Simulation summary

Bi₆Cu₃S₁₀I [Pnma] | MS2 | volume per atom 23.7 Å^3/atom; vs experiment: volume 23.98 Å³/atom (296 K, diffraction)
Ga4SnSe7 [Pc] | r2SCAN0 | volume per atom 26.8 Å^3/atom; vs experiment: volume 26.25 Å³/atom (293 K, diffraction)
B2 IrAl | optB88-vdW | volume per atom 13.7 Å^3/atom
barium nickel fluoride [Cmc2₁] | B3LYP | volume per atom 15.3 Å^3/atom; vs experiment: volume 14.59 Å³/atom (296 K, diffraction)
β-lithium gallate | HSE06+D3 | volume per atom 10.4 Å^3/atom; vs experiment: volume 10.75 Å³/atom (diffraction)
SrAuSi₃ [I4mm] | LAK | volume per atom 19.6 Å^3/atom
OsSb2 [Pnnm] | LAK | volume per atom 22.7 Å^3/atom; vs experiment: volume 20.95 Å³/atom (diffraction)
wüstite (iron(II) oxide) | r2SCAN+D3 | volume per atom 9.5 Å^3/atom; vs experiment: volume 10.12 Å³/atom (298 K, diffraction)
thulium nickel borocarbide [I4/mmm] | MS2 | volume per atom 10.4 Å^3/atom
C40 TaSi2 [P6422] | vdW-DF-cx | volume per atom 14.4 Å^3/atom; vs experiment: volume 14.47 Å³/atom (diffraction)
monoclinic thorium dicarbide | optB88-vdW | volume per atom 15.7 Å^3/atom; vs experiment: volume 14.69 Å³/atom (diffraction)
Nb₅Ga₃ [I4/mcm] | r2SCAN+D4 | volume per atom 16.7 Å^3/atom; vs experiment: volume 16.78 Å³/atom (diffraction)
rhenium monosilicide [P2₁3] | DFT-r2SCAN | volume per atom 13.5 Å^3/atom; vs experiment: volume 13.61 Å³/atom (diffraction)
chalcopyrite cadmium tin arsenide [I4̄2d] | MS2 | volume per atom 28.3 Å^3/atom
bismuth silicon oxide [I23] | HSE06+D3 | volume per atom 15.1 Å^3/atom; vs experiment: volume 15.63 Å³/atom (diffraction)
CsCl-type TiRu | optB88-vdW | volume per atom 14.5 Å^3/atom; vs experiment: volume 14.47 Å³/atom (diffraction)
C15 YFe2 [Fd-3m] | PET-OMat (a learned potential that was trained on PBE), at its own relaxed structure and not DFT's | volume per atom 15.8 Å^3/atom
C15 HfCo₂ | DFT-PBEsol | volume per atom 12.9 Å^3/atom; vs experiment: volume 13.68 Å³/atom (diffraction)
K₂FeGe₃Se₈ [P2₁] | vdW-DF3-opt2 | volume per atom 27.9 Å^3/atom; vs experiment: volume 28.22 Å³/atom (153 K, diffraction)
EuAuSb [P63/mmc] | revPBE+D3 | volume per atom 24.8 Å^3/atom; vs experiment: volume 26.70 Å³/atom (diffraction)
corundum-type Mg₄Nb₂O₉ | r2SCAN+D3 | volume per atom 10.6 Å^3/atom; vs experiment: volume 10.79 Å³/atom (diffraction)
Rb₂AgVS₄ [Fddd] | r2SCANh | volume per atom 28.6 Å^3/atom; vs experiment: volume 28.16 Å³/atom (diffraction)
CrB-type PrNi | rVV10 | volume per atom 22.9 Å^3/atom; vs experiment: volume 22.06 Å³/atom (diffraction)
hübnerite (manganese tungstate) | vdW-DF2 | volume per atom 12.2 Å^3/atom; vs experiment: volume 11.50 Å³/atom (diffraction)